Computed values

LiAgH2 (R-3m) / PBE+D3 / bulk modulus B: 36 GPa
Fe3Pt2Ni3 (Pmmm), +1% biaxial strain in the (010) plane / DFT (PBE) / magnetization M: 1.41 μB per atom
WGeO$_4$ (Pnna), +1% biaxial strain in the (010) plane, other dimensions held / DFT (PBE) / electron band mass: 1.78 m₀
K2AgMnF6 (Fm-3m, #225) / LAK / magnetization M: 0.40 μB per atom
tantalum(IV) oxide (I4$_1$/amd), at 6 GPa / DFT (PBEsol) / density of electronic states g(E) within roughly 0.2 eV on either side of the Fermi level: 0.211 states/eV per atom / ΔH relative to the rutile-type structure: -1.540 meV per atom
LiAg$_3$ (P6$_3$/mmc), +3% biaxial strain in the (0001) plane, other dimensions held / MS2 / electronic density of states at the Fermi level N(E$_F$): 0.312 states/eV per atom
AGS (R3m) / DFT (PBE) (remark: without LO-TO splitting) / top zone-centre optical mode: 349 cm-1; vs measured: AgGaS2 (I-42d): highest zone-centre phonon 368.3 cm⁻¹ (E(TO) mode)
Zn$_2$NBr (P3m1), on the lattice of Zn2NI / hybrid DFT (HSE06) / calculated electronic band gap: 1.21 eV; vs measured: unstrained Zn2NBr (Pna21): band gap 3.28 eV
NbW$_6$ (Fmmm), -1% uniaxial strain along [100] / DFT (PBEsol) / distance from W to its farthest first-shell neighbor: 3.224 Å / mean lateral strain ε$_{lat}$: 0.272 %
Sc$_3$RhC$_4$ (Immm) / DFT (PBEsol) / density of electronic states g(E) within roughly 0.2 eV on either side of the Fermi level: 0.348 states/eV per atom
MgZnO$_2$ (R-3m), +1.5% uniaxial strain along [11-20] / DFT (PBEsol) / static dielectric constant: 17.1
TiHfSi$_2$ (Pmmm) / DFT (PBE) / ΔH$_f$: -0.48 eV per atom
Ga$_8$P$_3$As$_3$Sb$_2$ (Pm) / AM05 (remark: doubtful: it includes the strain energy of another functional's geometry) / ΔH$_f$: -0.26 eV per atom
ScIn$_3$B$_3$ (R3m), +4.5% biaxial strain in the (0001) plane, other dimensions held / DFT (PBEsol) / mean nearest-neighbor separation: 2.073 Å / smallest first-neighbour distance of indium: 2.323 Å / distance from In to its farthest first-shell neighbor: 2.501 Å
LaBiAl2O6 (I-42m), at 1.5 GPa / PBE+U / cell volume per atom: 11.0 Å3/atom
In3GaTe2Se2 (P3m1), -0.5% uniaxial strain along [1-100] / PBE+D3(BJ) (remark: doubtful: the gap is so narrow that the bands may be inverted) / electron band mass: 0.05 m₀
SnGeSi4N8 (Pm) / DFT (PBE) (remark: doubtful) / directional harmonic mean hole mass ⟨1/m$_h$*⟩⁻¹: 1.454 m₀
SnPb$_2$SeTe$_2$ (P-3m1), +1.2% uniaxial strain along [11-20] / DFT (r2SCAN) / lattice constant a: 4.505 Å / cell length c: 10.96 Å / density: 7.422 g/cm^3 / mean nearest-neighbor separation: 3.143 Å / smallest first-neighbour distance of lead: 3.106 Å / distance from Pb to its farthest first-shell neighbor: 3.260 Å
Ru3Ir (Pmm2), +4.5% biaxial strain in the (001) plane / PET-OMat-S (machine-learned potential) / E(ε) − E(0): 100.5 meV per atom / mean in-plane stress (negative in compression): 23.62 GPa
Sn$_5$Ge$_3$O$_8$ (Cm) / vdW-DF-cx / calculated minimum direct band gap: 1.427 eV
TbY2FeGe2 (Pnma) / DFT (PBE) / cell volume per atom: 22.5 Å3/atom
Ba2MnHgS4 (P4/mmm), +1.5% shear strain between [100] and [001] / DFT (PBE) / magnetization M: 0.53 μB per atom
TiO2 (P3121), +0.5% uniaxial strain along [11-20] / DFT (r2SCAN) / mean lateral strain ε$_{lat}$: -0.184 %
Ca$_3$SiO (Imma), +1% biaxial strain in the (001) plane / DFT (PBEsol) (remark: doubtful: the gap is so narrow that the bands may be crossed or inverted) / calculated electronic band gap: 0.07 eV; vs measured: unstrained Ca3SiO (Imma): band gap 0.87 eV (powder, diffuse reflectance)